DFT results

Ag1 Ti1 Zr1, (101) film, ≈10 Å thick, Ag → Au substitution at the outermost Ag sites / PBEsol / net magnetization: 0.12 μB per atom
hexagonal Mn3 Ni1(0001) surface (space group P6_3/mmc), film thickness 5.9 Å / PBEsol (remark: doubtful) / net magnetization: 0.32 μB per atom
MnRhSb (space group F-43m) / PBEsol / net magnetization: 1.08 μB per atom [measured: saturation moment per atom = 1.21 μB (C1_b half-Heusler)]
monoclinic Mn1 P2 Rb2 S6(010) surface (space group P2_1/c), film thickness 6.1 Å / PBEsol / net magnetization: 0.45 μB per atom
ε-HFeO2(100) surface, film thickness 8.3 Å / LDA / net magnetization: 0.79 μB per atom
orthorhombic Te5 V1 (space group Cmcm), sheet, 2L / HSE06+D3(BJ) / net magnetization: 0.17 μB per atom
NpAsTe (space group P4/nmm), (100) surface, 10.1 Å film / PBEsol / net magnetization: 1.20 μB per atom
tetragonal Au1 Fe1 Zn1(001) surface (space group P4/nmm), film thickness 9.5 Å / HSE12s / net magnetization: 1.03 μB per atom
tetragonal Co1 Ga1 Ru1 V1 (space group P4mm) / HSEsol / net magnetization: 0.29 μB per atom [measured: Co1 Ga1 Ru1 V1 (alloy, Pm-3m): saturation moment per atom = 0.21 μB (5 K, VSM magnetisation isotherm up to 40 kOe)]
tetragonal Ge1 Mn1 Sc1(001) surface (space group I4/mmm), film thickness 13.4 Å / PBEsol / net magnetization: 0.49 μB per atom
Al2 Co1 Fe1, (110) film, ≈8 Å thick, Co → Ni substitution at the outermost Co sites / PBEsol / net magnetization: 0.24 μB per atom
monoclinic Br6 Ca2 Mn1 (space group C2/m), sheet, 2L / LDA / net magnetization: 0.56 μB per atom
TiVO4 (space group I41md), (100) surface, 9.7 Å film / r2SCAN / net magnetization: 0.17 μB per atom
rhombohedral Pt2 Rh1 Zn1 (space group R-3m) / HISS / net magnetization: 0.44 μB per atom
rhombohedral F6 Ni1 Pd1(11-20) surface (space group R-3), film thickness 12.3 Å / PBEsol+U / net magnetization: 0.25 μB per atom
Al2 Co1 Ni2, (001) film, thickness: approx. 7 Å, indexing: ordered cell, substitution: Ag for outermost Ni / TASK / net magnetization: 0.07 μB per atom
trigonal Fe5 Si1(10-10) surface (space group P-3m1), film thickness 13.6 Å / r2SCAN / net magnetization: 2.02 μB per atom
cubic neptunia(110) surface (space group Fm-3m), film thickness 7.5 Å / HISS / net magnetization: 1.00 μB per atom
Ce2SeF4 (space group R-3m) / HSE03 / net magnetization: 0.29 μB per atom
trigonal Fe1 Ir2(11-20) surface (space group P-3m1), film thickness 5.3 Å / PBEsol / net magnetization: 0.81 μB per atom
Al2 Ni1 Pd6, (001) film, ~12 Å slab cut parallel to {110} of the tetragonal parent structure, with Mg occupying the outermost Al sites / r2SCAN / net magnetization: 0.14 μB per atom
thortveitite-type manganese(II) diarsenate(110) surface, film thickness 5.2 Å / HSE12 (remark: not the ground state) / net magnetization: 0.91 μB per atom
CrZrTaC3 (space group Imm2), (010) surface, 6.7 Å film / HSE06 / net magnetization: 0.43 μB per atom
monoclinic Mn2 S6 Sn1 (space group C2/m), sheet, 1-layer / PBEsol+SOC / net magnetization: 0.67 μB per atom